DFT results

We ran PBE+D3(BJ) on HfSnTe4 [P-3m1] and found that its DOS near E$_F$ (about ±0.2 eV) is 0.352 states/eV per atom, its G$_{VRH}$ is 14.23 GPa, its Hill-averaged Young's modulus is 37.00 GPa, its stiffness matrix element C11 is 71.27 GPa, its stiffness matrix element C12 is 22.30 GPa and its stiffness matrix element C13 is 16.58 GPa.
When SiTi [No. 225] (-1% equibiaxial strain in (001)) is calculated with PBEsol, the lowest q = 0 optical phonon frequency ν$_{opt}$ (minus sign if imaginary) is 402.9 cm⁻¹.
We ran PBEsol on Al$_2$PAs [No. 156] (-2.4% [0001] uniaxial strain) and found that its volume is 21 Å3/atom.
We ran mBJ on Ge$_2$N$_2$O [No. 36] (+3% equibiaxial strain in (001)) and found that its CBM effective mass is 0.34 m0.
We ran r2SCAN+D3(BJ) on ScGaO$_3$ [No. 8] and found that its volume is 11 Å3/atom.
When GeO$_2$ [No. 15] (under biaxial strain of +1.6% in the (001) plane, other dimensions fixed) is calculated with PBE, the average nearest-neighbor distance is 1.753 Å, the shortest Ge–X distance (X in the first shell) is 1.736 Å and the maximum distance from Ge to its first-shell neighbors is 1.771 Å.
In experiments on unstrained WO3 (P21/c), the electron mass is 0.9 m_e (298 K, approximate value). When cubic WO$_3$ (-0.75% equibiaxial strain in (110)) is calculated with PBEsol (remark: doubtful), the CBM effective mass is 0.23 m0.
We ran EAM (force field) on ZrTiCu$_2$ [No. 38] (-0.8% equibiaxial strain in (100)) (remark: doubtful: it relaxed to a cell whose proportions differ from the given one's by over 8%) and found that its E(ε) − E(0) is 1.144 meV/atom and its average in-plane stress (tensile positive) is -1.548 GPa.
We ran vdW-DF-cx on BaSnHf$_2$O$_6$ [No. 123] (remark: doubtful) and found that its CBM effective mass is 0.86 m0.
We ran MACE-MPA-0 (machine-learned potential) on WRuIrCo [No. 47] (-0.75% [100] uniaxial strain) and found that its E(ε) − E(0) is 0.691 meV/atom and its uniaxial tensile stress (negative in compression) is -2.160 GPa.
We ran PBE on Sc2AlN3 [P-3m1] and found that its hole eff. mass (directional harmonic avg.) is 0.429 m0.
We ran PBE+U on Sr$_2$NiB$_6$O$_{12}$ [No. 148] and found that its volume is 11 Å3/atom.
When a freestanding sheet of In$_6$Se$_5$S (uniaxial Δa/a$_0$ = +1%, with a the shortest lattice vector) is calculated with r²SCAN, the CBM effective mass is 0.20 m0.
When BaSrFe$_4$ [No. 20] is calculated with PBE, the largest on-site spin moment is 1.880 μ_B.
We ran WC on Ti2BSn [P63/mmc] and found that its DOS near E$_F$ (about ±0.2 eV) is 0.352 states/eV per atom.
We ran PBE0@PBE on a freestanding sheet of Pb$_2$SSe (remark: doubtful) and found that its VBM depth below vacuum is 4.9 eV.
When NbNi$_2$In [No. 123] is calculated with PET-OMat-S (machine-learned potential), the stiffness matrix element C44 is 40.56 GPa and the VRH Poisson's ratio is 0.351.
When InOCl [No. 70] is calculated with SevenNet-0+D3(BJ) (machine-learned potential), the heat of formation is -1.3 eV per atom.
When SnGa4Se7 (Pc) is measured, a = 7.577, b = 6.666, c = 13.023 Å (293 K, X-ray diffraction, on the paper's own axes). When unstrained SnGa4Se7 (monoclinic, Pc) is measured, the density is 5.009 g/cm³ (single crystal, X-ray density). We ran r²SCAN on SnGa$_4$Se$_7$ [No. 7] (-1% [001] uniaxial strain) and found that its a-axis lattice constant is 7.648 Å, its unit cell dimension b is 6.759 Å, its lattice constant c is 13.02 Å, its mass density is 4.881 g/cc, its average nearest-neighbor distance is 2.427 Å and its shortest Sn–X distance (X in the first shell) is 2.775 Å.
We ran RPBE on a freestanding sheet of In$_2$SeS (strained +1.5% along both in-plane axes) and found that its computed direct band gap is 1.722 eV.
When Zn2SSe [P3m1] (+3% biaxial strain in the (0001) plane, other dimensions held) is calculated with PBE, the lowest q = 0 optical phonon frequency ν$_{opt}$ (minus sign if imaginary) is 60.20 cm⁻¹.
As measured, Ta2O5 (phase not stated) has a band gap of 4.0 eV (n-type). When Ta$_2$O$_5$ [No. 11] is calculated with PBE0+D3(BJ)-ATM, the computed band gap is 5.2 eV.
We ran BLYP on CaBi$_2$O$_4$ [No. 63] (remark: doubtful: it includes the strain energy of another functional's geometry) and found that its E − E(R3m) is 64.22 meV/atom.
When Ag$_3$CrO$_3$ [No. 136] is calculated with PBE+U, the volume is 14 Å3/atom.